Calculations on Cs2Ge2Te5 [P213] with r²SCAN+rVV10 yield a crystal density of 4.54 g/cc, a signed distance to the hull of all other phases (positive above) of 46 meV atom⁻¹ and a cohesive energy per atom of 3.00 eV atom⁻¹. Calculations on TlPbLaSi3O9 [P-1] with r2SCAN meta-GGA yield a formation energy per atom of -2.75 eV atom⁻¹. With HSE06+D3, we obtain for tetragonal Ba₃Mg₂Cd₄As₆ [I4/mmm] a cell volume per atom of 24.6 A^3/atom. With HSE06 hybrid DFT, we obtain for tetragonal PtSnO₄ [P4̄2₁m] a computed smallest direct band-gap energy Eg,dir of 2.45 eV. With r2SCAN meta-GGA, we obtain for rhombohedral La₄CON₂ [R3̄m] a crystal density of 6.66 g/cc, a signed distance to the hull of all other phases (positive above) of 98 meV atom⁻¹, a cohesive energy per atom of 6.03 eV atom⁻¹ and a DOS(EF) of 0.22 per eV per atom. Calculations on tetragonal TiNb₄O₅ [P4/m] with r²SCAN+U yield a cell volume per atom of 12.2 A^3/atom. With r2SCAN meta-GGA, we obtain for monoclinic V₃CrCoB₄ [Cm] (spin-orbit: if heavy) a lowest principal value of ρe-ph at 300 K from r2SCAN with any correction for spin-orbit interaction of 24.85 μΩ·cm, a resistivity along the most resistive direction divided by that along the least resistive (r²SCAN, any spin-orbit correction included) of 1.46, a phonon contribution to the resistivity at 77 K from Ziman's formula with the r2SCAN functional and any spin-orbit coupling (SOC) correction of 1.96 μΩ·cm, a temperature coefficient of the phonon-limited resistivity at 300 K of 0.448 % per K, a Drude relaxation time at 300 K (r2SCAN, with any spin-orbit correction) of 17.5 fs and an unscreened free-carrier plasma energy (r2SCAN meta-GGA, any SOC correction included) of 3.09 eV. Calculations on Ca3VO4 [Pm-3m] (temperature: 300) with r²SCAN+U yield a four-phonon contribution to the total scattering of heat-carrying phonons at 300 K (r2SCAN+U) of 14 % and a thermal-conductivity-weighted median phonon mean free path Λ50 at 300 K (Boltzmann transport, r2SCAN with Hubbard U) of 177.3 nm. With r2SCAN meta-GGA, we obtain for the (010) surface of Zn2ZrTiN4 [Pc] a surface energy per unit area of 1.43 J/m². Calculations on rhombohedral InAl₃As₄ [R3m] (temperature: 300) with r²SCAN+rVV10 yield a highest principal lattice thermal conductivity (LTC) at 300 K from an r2SCAN phonon BTE calculation of 32.69 W/m·K, an isotropic average of the lattice thermal conductivity tensor at 300 K without isotopic disorder (phonon Boltzmann equation, r2SCAN meta-GGA) of 26.51 W/m·K, a four-phonon scattering rate of heat-carrying phonons normalized to their total rate at 300 K (Boltzmann equation, r2SCAN functional) of 15.3 %, a phonon MFP at 50% of cumulative κL at 300 K from the Boltzmann transport equation with r2SCAN of 136.2 nm, a κL along a at 300 K (BTE, r2SCAN) of 32.69 W/m·K and a phonon thermal conductivity along b at 300 K from r²SCAN Boltzmann transport calculations of 32.69 W/m·K. With r2SCAN meta-GGA, we obtain for the (11-1) surface of CaAs2O6 [C2/c] a surface energy per unit area of 0.62 J/m². Calculations on AlSnF5 [P21/c] with TASK yield a TASK-calculated energy separation between the lowest direct gap and the fundamental gap of 0.00 eV. With r²SCAN+U, we obtain for delafossite silver ferrite [R3̄m] a computed smallest direct band-gap energy Eg,dir of 1.83 eV and a computed E_gap with SO coupling of 1.56 eV. Measurements on it find an optical gap of 1.82 eV (3-layer polytype, powder, diffuse reflectance). Calculations on orthorhombic Ra₂SiO₄ [Pnma] with r2SCAN meta-GGA yield a total magnetic moment per atom of 0.00 μB per atom. With r2SCAN meta-GGA, we obtain for rhombohedral ScGaO₃ [R3c] a computed band gap of 4.67 eV. With HSE06 with spin-orbit coupling, we obtain for Bi2Te3 [R-3m] a HSE06 band gap including spin–orbit coupling of 0.26 eV, an E_inv (HSE06, negative for inverted bands) of -0.50 eV and a topological gap (HSE06) of 0.26 eV. With r2SCAN meta-GGA, we obtain for hexagonal Na₂B₃C₃ [P6₃/mcm] a total magnetic moment per atom of 0.00 μB per atom. Calculations on cubic Mg₄CuAg₃Sb₄ [P4̄3m] with r2SCAN meta-GGA yield a total magnetic moment per atom of 0.00 μB per atom. With PBE0, we obtain for AcZrNbO6 [P21/c] a total magnetic moment per atom of 0.00 μB per atom. With DD-r²SCANH with spin-orbit coupling, we obtain for monoclinic LiYMgWN₄ [Pc] a computed band gap of 4.71 eV. With r2SCAN meta-GGA, we obtain for monoclinic Sc₄Zr₂Si₆O₁₉N₂ [C2/m] a total magnetic moment per atom of 0.00 μB per atom. Calculations on rhombohedral Mg₁₃HgSi₇ [R3] (temperature: 300, bands: hse06, carriers: holes, doping: 19) with perturbation theory (r²SCAN) yield an AMSET input high-frequency relative permittivity of 15.1. With perturbation theory (r²SCAN), we obtain for rhombohedral GaGeAsTe [R3m] (temperature: 300, bands: hse06, carriers: electrons, doping: 19) an AMSET input high-frequency relative permittivity of 11.0. With strained cells' levels (r²SCAN, without spin-orbit coupling), we obtain for orthorhombic KNaAl₂Bi₂Sb₆ [Pmn2₁] (temperature: 600, bands: hse06, carriers: electrons, doping: 19) a conduction-band deformation potential of 2.9 eV.